Simulation summary

monoclinic Ga2S3 (Cc), (010) surface, 9.8 Å film | HSE06@PBE | E_vac − E_CBM 4.13 eV
ordered PbS0.6Te0.4 (R-3m, #166), (11-20) slab, slab thickness = 8.6 Å | DFT (PBE) | E_vac − E_CBM 3.53 eV
TiSi3C4 (P3m1, #156), (11-20) slab, slab thickness = 7.8 Å | r2SCAN+rVV10 | E_vac − E_CBM 3.89 eV
BeSnAs2 (R3m), (11-20) surface, 3.9 Å film | DFT (LDA) | E_vac − E_CBM 4.63 eV
B3 aluminium phosphide, (110) slab, slab thickness = 11.7 Å | hybrid DFT (HSE06) | E_vac − E_CBM 4.23 eV
NbOBrI (C2, #5), two-dimensional (2D) nanosheet, 2 monolayers | HSE06@PBE | E_vac − E_CBM 4.20 eV
indium(III) phosphide, (110)-cut slab, roughly 8 Å in thickness, outermost P sites occupied by Sb | BLYP | E_vac − E_CBM 3.20 eV
In2Te2S (Cm), (010) surface, 8.5 Å film | DFT (LDA) | E_vac − E_CBM 4.37 eV
CdHgTe2 (P3m1), (11-20) surface, 4.7 Å film | DFT (PBE) | E_vac − E_CBM 3.53 eV
BeHgZnTe3 (Cm, #8), (010) slab, slab thickness = 6.4 Å | PBE+D3(BJ) | E_vac − E_CBM 3.52 eV
Hf2ZrSSe5 (Cm), sheet, 2 layers | DFT (LDA) (remark: doubtful) | E_vac − E_CBM 5.29 eV
BiSb3Se4Te2, two-dimensional (2D) nanosheet | hybrid DFT (HSE06) | E_vac − E_CBM 4.69 eV
WS2 (P63/mmc), sheet, 2 layers | rev-vdW-DF2 | E_vac − E_CBM 4.16 eV; vs expt.: WS2 (R3m): electron affinity = 3.62 eV (film, 1 layer, inverse photoemission with UPS)
orthorhombic sodium fluoborate, (001) slab, slab thickness = 10.3 Å | HSE06@PBE | E_vac − E_CBM 1.07 eV
ordered Ge0.5Si0.5O2 (P2_1, #4), (001) slab, slab thickness = 7.0 Å | DFT (PBEsol) | E_vac − E_CBM 5.11 eV
barium disulfide (C2/c, #15), (010) slab, slab thickness = 7.2 Å | PBE+D4 | E_vac − E_CBM 2.42 eV